Calculated properties

crystal & symmetry & case & method & remark & cell volume per atom [Å³/atom] & experimental value \\
\hline
ε-FeSi & P2_13 & - & PET-MAD-S 1.6 (machine-learned potential) & - & 10.7 & - \\
tetragonal SrSnO3 & I4/mcm & +1.5% biaxial strain in the (100) plane & rigid-ion Morse (force field) & - & 13.6 & unstrained SrSnO3 (Pnma): volume 13.13 Å³/atom (diffraction) \\
cubic ordered Ba0.5Sr0.5ZrO3 & Fm-3m & - & MACE-MPA-0 (machine-learned potential) & - & 15.1 & - \\
monoclinic Ti7PdSi8 & Pm & - & GGA-PBEsol & - & 14.5 & - \\
cubic Y4Sb2S3 & P-43m & - & r²SCAN & - & 34.0 & - \\
zincblende NbN & F-43m & - & AM05 & - & 13.4 & NbN (Fm-3m): volume 10.57 Å³/atom (diffraction) \\
rhombohedral LaYAl2O6 & R32 & - & GGA-PBE & - & 10.8 & - \\
hexagonal ordered Si0.5Ge0.5 & P-6m2 & (0001) biaxial strain, ε = -0.8% & GFN1-xTB (tight binding) & - & 22.9 & - \\
TaIrO4 & P21/c & - & GGA-PBEsol & - & 10.1 & - \\
Fe2OF3 & Amm2 & - & GGA-PBE & doubtful: the cells may be in different spin or electronic states, so their differences needn't come from the stated change & 12.0 & - \\
Mo4Se3Te5 & Pm & - & rVV10 & - & 24.8 & - \\
rocksalt BaSe & - & - & GGA-PBE & - & 37.0 & volume 35.94 Å³/atom (diffraction) \\
tetragonal SrAl2ZrO6 & I-42m & - & DFT-LDA & - & 9.8 & - \\
Cd2SeTe & R3m & -1.5% biaxial strain in the (0001) plane & bond-order (force field) & - & 30.1 & - \\
GaIn6P7 & R3m & - & GFN1-xTB (tight binding) & - & 25.9 & - \\
tetragonal Fe2PtPd & P4/mmm & without spin polarization & GGA-PBEsol & - & 12.4 & - \\
monoclinic ordered AgTa0.5Nb0.5O3 & C2/c & - & MACE-MPA-0 (machine-learned potential) & - & 14.9 & - \\
GaAlSbBi & P3m1 & -1.5% biaxial strain in the (0001) plane & WC & - & 29.5 & - \\
orthorhombic Bi4O4TeSe & Cmmm & ε_[010] = +2%, uniaxial & r²SCAN & - & 19.8 & - \\
Ta2WS6 & Cm & +1.5% biaxial strain in the (001) plane & PBE+D3(BJ) & - & 18.6 & - \\
monoclinic In3Se2S & Cm & (100) biaxial strain, ε = -1% & PET-OMAD-S+D3(BJ) (machine-learned potential) & - & 26.0 & - \\
Al3Ta3N8 & P-6 & at 15 GPa & PET-OMAD-S (machine-learned potential) & - & 12.6 & - \\
TaTiSi2 & Cmmm & -3% biaxial strain in the (001) plane & PET-OMat-S (machine-learned potential) & - & 14.9 & - \\
AlB2-type VB2 & P6/mmm & - & optB88-vdW & - & 7.9 & volume 7.93 Å³/atom (295 K, diffraction) \\
tetragonal Rb4HCl3 & P4/mmm & (100) biaxial strain, ε = -1% & PBEsol+D3 & - & 33.3 & - \\
ZrZn2In & P4/mmm & - & GGA-PBE & - & 18.6 & - \\
Tl3SbO3 & R3m & - & GGA-PBEsol & - & 20.5 & - \\
tetragonal CdMnTe2 & I-42d & - & GGA-PBEsol & not the ground state & 32.2 & - \\
B2 RuAl & - & ε_[001] = +1.6%, uniaxial & GGA-PBEsol & - & 13.3 & unstrained RuAl (Pm-3m): volume 13.39 Å³/atom (diffraction) \\
GeSi4 & R-3m & -0.5% biaxial strain in the (0001) plane & GGA-PBE & - & 20.8 & - \\
triclinic ordered PbS0.75Te0.25 & P1 & - & GGA-PBE & - & 29.0 & - \\
hexagonal MoAl5 & P6_322 & - & TPSS & - & 15.3 & volume 15.43 Å³/atom (diffraction) \\